First-principles data

Compound & Symmetry & System & Theory & Remark & Result & experiment \\
\hline
NbCo9Al2 & P4/mmm & - & PBEsol & - & lattice constant a 3.619 Å; c-axis length 10.25 Å & - \\
Sc2Cr2CSi2 (100) & C2/m & 12.7 Å film & LDA & - & net spin moment 0.26 μ_B/atom & - \\
gallium monosulfide (GaS) & R-3m & Be on the S site (Be_{S}), 1 in 14 & r2SCAN+D3(BJ) & - & computed largest spacing between adjacent energy levels near the Fermi level 1.268 eV; computed energy gap between occupied and unoccupied states 1.268 eV & GaS (3-layer polytype, R-3m): band gap 2.55 eV (film, room-temperature photoluminescence) \\
Y3Sc2GaN6 & Cm & neutral Sc-on-Y antisite (Sc_{Y}) (site 2 of 3), 36-atom cell & DD-r2SCANH & - & computed largest spacing between adjacent energy levels near the Fermi level 1.845 eV; computed energy gap between occupied and unoccupied states 1.845 eV & - \\
Ca3HfZr2N6 & C2/m & - & RS-DDH & - & computed largest spacing between adjacent energy levels near the Fermi level 1.296 eV; computed energy gap between occupied and unoccupied states 1.296 eV & - \\
Sc4AuGa3 (110) & P4/mmm & 4.7 Å film & PBEsol & - & computed band gap 0.00 eV & - \\
TaTi3Pt2Al6 & P3m1 & - & PBEsol & - & formation energy from the elements -0.65 eV/atom & - \\
4H-germanium & - & Br substitutional (Br_{Ge}) (site 2 of 2), 1 in 32 & rev-vdW-DF2 & - & computed energy gap between occupied and unoccupied states 0.000 eV & - \\
La2PdGa (110) & P4/mmm & 12.9 Å film & PBEsol & - & surface formation energy 0.92 J/m2 & - \\
Sn2ZrF8 & C2/m & sheet, 2 layers & rVV10 & doubtful & hole conductivity effective mass (directional harmonic mean) 1.964 m_e & - \\
Ag4SnSe5 & - & slab model of the (001) surface, about 8 Å thick, with Pb for the outermost Sn & HSE06 & - & electronic density of states near the Fermi level (within about 0.2 eV) 0.589 states/eV per atom & - \\
Nb2Au (100) & P4/nmm & 6.7 Å film & r2SCAN+rVV10 & - & electronic density of states near the Fermi level (within about 0.2 eV) 1.009 states/eV per atom & - \\
Ba2CaMgPt4Ga4 & C2/m & - & MACE-MPA-0 (machine-learned potential) & - & transverse elastic wave velocity in the polycrystal 1.693 km/s; θ_D from the mean sound velocity 199.1 K & - \\
Si2CGe & Pmc21 & neutral Si vacancy (V_{Si}) (site 2 of 4), 32-atom cell, from the pure elements & r2SCAN+SOC & doubtful: it includes the strain energy of another functional's geometry & defect formation enthalpy ΔH_f 1.77 eV & - \\
Pb2STe & C2/m & - & HSE06 & - & lattice constant a 4.401 Å; b-axis length 7.603 Å; c-axis length 7.679 Å; mass density 7.854 g/cm3; average nearest-neighbor distance 3.052 Å; minimum interatomic distance 3.000 Å & - \\
luzonite (Cu3AsS4) & - & Fe on the Cu site (Fe_{Cu}) (site 1 of 2), 1 in 12 & HSE06 & - & electronic density of states near the Fermi level (within about 0.4 eV) 0.139 states/eV per atom; spin polarization around the Fermi energy -6.52 %; net magnetic moment of the simulation cell (spin only) 3.728 Bohr magnetons; max. atomic spin moment m_s 3.440 Bohr magnetons & - \\
Sc5GeS5 & - & slab model of the (100) surface, about 11 Å thick (on the ordered crystal's own axes), with In for the outermost Sc & PBEsol & - & average nearest-neighbor distance 2.531 Å; vertical height h between the lowest and highest atoms 9.911 Å; nearest-neighbour separation between a substitutional atom and the host film 2.623 Å & - \\
Fe2O3 & R-3c & Be substituting for Fe, 25% Be & N12-SX & - & net magnetic moment of the simulation cell (spin only) 4 Bohr magnetons; max. atomic spin moment m_s 1.206 Bohr magnetons & - \\
BaPtNiAl5 & Imm2 & - & PBEsol & without LO-TO splitting & highest Γ-point phonon frequency 439 cm^-1 & - \\
OsCd2C6N6 & P-31m & neutral Cd vacancy (V_{Cd}), 30-atom cell & DD-r2SCANH & - & computed largest spacing between adjacent energy levels near the Fermi level 2.519 eV; computed energy gap between occupied and unoccupied states 2.052 eV; net magnetic moment of the simulation cell (spin only) 2 Bohr magnetons; max. atomic spin moment m_s 0.521 Bohr magnetons & - \\
Bi2Ge3O9 & P63/m & Mn on the Bi site (Mn_{Bi}), 1 in 4 & sX-LDA & - & computed largest spacing between adjacent energy levels near the Fermi level 2.823 eV; computed energy gap between occupied and unoccupied states 2.823 eV; net magnetic moment of the simulation cell (spin only) 4 Bohr magnetons; max. atomic spin moment m_s 4.033 Bohr magnetons & - \\
Zr6MnSn2 & P-62m & - & PET-OMat-S (machine-learned potential) & - & formation energy from the elements -0.39 eV/atom & - \\
MgZr3Ti2 & P4/mmm & Mn on the Mg site (Mn_{Mg}), 1 in 4 & EV93 & - & electronic density of states near the Fermi level (within about 0.4 eV) 1.222 states/eV per atom; spin polarization around the Fermi energy -3.17 %; net magnetic moment of the simulation cell (spin only) 3.817 Bohr magnetons; max. atomic spin moment m_s 3.895 Bohr magnetons & - \\
In4PAs3 & Pm & Si on the P site (Si_{P}), 1 in 4 & r2SCAN & doubtful & ΔE_sub 1.72 eV & - \\
CaF2 & Fm-3m & Pd substituting for Ca, 1 in 8 & r2SCAN & - & ΔE_sub 9.09 eV & - \\
Zn5S2Te3 & I-4m2 & - & r2SCAN & - & formation energy from the elements -0.69 eV/atom & - \\
Cu3Ag6Pd3Sn4 & Cm & - & SevenNet-0 (machine-learned potential) & - & V/N 17.3 A^3/atom & - \\
In3Te (001) & Pnma & 9.7 Å film & OFR2 & - & E_vac − E_F 3.86 eV & - \\
Na2Cu2ZrS4 (001) & C2/m & 13.0 Å film & HSE06 & - & computed band gap 0.99 eV & - \\
ZrSeTe & - & two-dimensional structure & HSE12 & - & computed largest spacing between adjacent energy levels near the Fermi level 0.661 eV; computed energy gap between occupied and unoccupied states 0.661 eV & - \\
Ni6TiSi2Ge2 & Amm2 & - & r2SCAN & - & electronic density of states near the Fermi level (within about 0.4 eV) 0.541 states/eV per atom; ΔH_mix relative to Ni6TiGe4 (P-6m2) and Ni6TiSi4 (P-6m2) -12.16 meV/atom & - \\
MgWSe4 & P2/c & - & PBEsol & - & V/N 23.1 A^3/atom & - \\